{"compound": "AgBi₃", "space_group": "R-3m", "method": "r2SCAN+rVV10", "E_f [eV per atom]": 0.1}
{"compound": "MgRhScSn", "space_group": "F-43m", "method": "DFT-PBEsol", "E_f [eV per atom]": -0.6}
{"compound": "CsCuNiP₂", "space_group": "P4/nmm", "method": "DFT-r2SCAN", "E_f [eV per atom]": -0.4}
{"compound": "divanadium pentoxide", "space_group": "Pnma", "method": "r2SCAN+U+rVV10", "E_f [eV per atom]": -2.2, "experiment": "V2O5 (Pmmn): formation enthalpy -1550 kJ/mol (298 K, Kubaschewski thermochemical tables)"}
{"compound": "Re₂TaTi", "space_group": "P3m1", "method": "DFT-r2SCAN", "E_f [eV per atom]": -0.2}
{"compound": "ordered Ge₀.₅Si₀.₅As", "space_group": "R3m", "method": "r2SCAN+D4", "E_f [eV per atom]": -0.1}
{"compound": "trifluorosulfonium tetrafluoroborate", "space_group": "P2₁3", "method": "HSE06+D3", "E_f [eV per atom]": -2.3, "experiment": "(SF3)(BF4) (phase not stated): formation enthalpy -2025 kJ/mol, or -2.332 eV/atom (298 K)"}
{"compound": "HfTiN2", "space_group": "R-3m", "method": "DFT-r2SCAN", "E_f [eV per atom]": -1.9}